Simulation summary

## CsPb2F5 (I4/mmm), neutral F vacancy (2-fold site), 32-atom cell
HSE06 results
computed maximum gap around the Fermi energy: 1.948 eV
computed E_LUMO − E_HOMO: 1.190 eV
M_tot per cell: 1 Bohr magnetons

## ScVCr2O6 (R3), neutral scandium-on-vanadium antisite, 40 atoms/cell
r²SCAN results
remark: doubtful
computed maximum gap around the Fermi energy: 0.766 eV
computed E_LUMO − E_HOMO: 0.766 eV

## O1-nickel dioxide
PBEsol0 results
computed maximum gap around the Fermi energy: 3.023 eV
computed E_LUMO − E_HOMO: 3.023 eV

## chalcopyrite copper aluminum diselenide, substitutional tellurium impurity at the copper site, 1 of 8 replaced
HSE06 results
remark: doubtful: a hybrid seldom loses a moment, so this one has probably kept a false state from its start
computed maximum gap around the Fermi energy: 1.014 eV
computed E_LUMO − E_HOMO: 0.000 eV
M_tot per cell: 0.000 Bohr magnetons
max. atomic spin moment ms: 0.000 Bohr magnetons
measured: undoped CuAlSe2 (I-42d): band gap 2.65 eV

## CdZn3Te4 (P1), substitutional mercury impurity at the cadmium site, 1 of 4 replaced
GW (G₀W₀@r2SCAN) results
computed maximum gap around the Fermi energy: 1.855 eV
computed E_LUMO − E_HOMO: 1.855 eV

## LuO2 (C2/m), substitutional arsenic impurity at the oxygen site (next to 1 O), 1 of 16 replaced
PBEsol results
computed maximum gap around the Fermi energy: 1.833 eV
computed E_LUMO − E_HOMO: 0.093 eV

## Mg4SeTe3 (R3m), substitutional arsenic impurity at the selenium site, 1 of 4 replaced
HSE06 results
computed maximum gap around the Fermi energy: 1.818 eV
computed E_LUMO − E_HOMO: 0.814 eV
M_tot per cell: 1 Bohr magnetons
max. atomic spin moment ms: 0.317 Bohr magnetons

## MgCdZn2Se4 (I-42m), substitutional silver impurity at the magnesium site, 1 of 5 replaced
r²SCAN results
remark: doubtful: the cells may be in different spin or electronic states, so their differences needn't come from the stated change
computed maximum gap around the Fermi energy: 1.604 eV

## HfTi2SiC4 (P3m1), substitutional indium impurity at the titanium site (site 1 of 2), 1 of 8 replaced
HISS results
remark: doubtful
computed maximum gap around the Fermi energy: 1.012 eV

## Y2ScAlO6 (C2/m)
evGW@r2SCAN results
computed maximum gap around the Fermi energy: 6.634 eV
computed E_LUMO − E_HOMO: 6.634 eV

## At2Br, sheet
r2SCAN+D4 results
computed maximum gap around the Fermi energy: 1.339 eV
computed E_LUMO − E_HOMO: 1.339 eV

## Pb6S2Se3Te (P3m1)
optB88-vdW results
computed maximum gap around the Fermi energy: 0.452 eV
computed E_LUMO − E_HOMO: 0.452 eV

## W4S7Te (Pm)
HSE06+D3(BJ) results
computed maximum gap around the Fermi energy: 1.296 eV
computed E_LUMO − E_HOMO: 1.296 eV

## Mg2TeCl2 (R-3m)
B3LYP results
computed maximum gap around the Fermi energy: 2.490 eV
computed E_LUMO − E_HOMO: 2.490 eV

## Pb4F7I (Cmcm), neutral F vacancy (11-fold site), 24-atom cell
HSE06 results
computed maximum gap around the Fermi energy: 2.160 eV
computed E_LUMO − E_HOMO: 0.934 eV
M_tot per cell: 1 Bohr magnetons
max. atomic spin moment ms: 0.076 Bohr magnetons

## Sc2Se3, Y substituting for Sc in a sheet, 1 in 14
GW (G₀W₀@PBEsol) results
computed maximum gap around the Fermi energy: 2.944 eV
computed E_LUMO − E_HOMO: 2.944 eV

## tantalum pentoxide (Cmmm), substitutional selenium impurity at the oxygen site (site 3 of 3), 1 of 30 replaced
HSE06 results
computed maximum gap around the Fermi energy: 2.484 eV
computed E_LUMO − E_HOMO: 2.484 eV
measured: undoped Ta2O5 (Amm2): band gap 4.0 eV (powder, diffuse reflectance)

## KAg2AlF6 (R-3), Cs substituting for K, 1 in 4
HSE06 results
computed maximum gap around the Fermi energy: 4.536 eV
computed E_LUMO − E_HOMO: 4.536 eV

## NaCaCrH6 (F-43m), neutral chromium vacancy, 36 atoms/cell
vdW-DF results
computed maximum gap around the Fermi energy: 1.731 eV
computed E_LUMO − E_HOMO: 0.000 eV

## GaAlB2P4 (Cm)
LDA results
computed maximum gap around the Fermi energy: 0.591 eV
computed E_LUMO − E_HOMO: 0.591 eV

## beta-gallium(III) selenide (Cc), substitutional mercury impurity at the gallium site (site 2 of 2), 1 of 20 replaced
B1WC results
computed maximum gap around the Fermi energy: 1.273 eV
M_tot per cell: 1 Bohr magnetons
max. atomic spin moment ms: 0.256 Bohr magnetons
measured: undoped Ga2Se3 (β, Cc): band gap 2.04 eV (77 K, indirect, electroabsorption)

## 2H-copper aluminum oxide, substitutional zirconium impurity at the copper site, 1 of 8 replaced
LDA results
computed maximum gap around the Fermi energy: 0.373 eV
computed E_LUMO − E_HOMO: 0.000 eV

## MgInAlTe4 (I-4), substitutional lead impurity at the indium site, 1 of 5 replaced
HSE06 results
computed maximum gap around the Fermi energy: 1.536 eV
computed E_LUMO − E_HOMO: 0.000 eV

## MgZnSe2 (Pmc21), As substituting for Se (site 2 of 2), 1 in 16
HSE06 results
computed maximum gap around the Fermi energy: 1.439 eV
computed E_LUMO − E_HOMO: 1.110 eV
M_tot per cell: 1 Bohr magnetons
max. atomic spin moment ms: 0.375 Bohr magnetons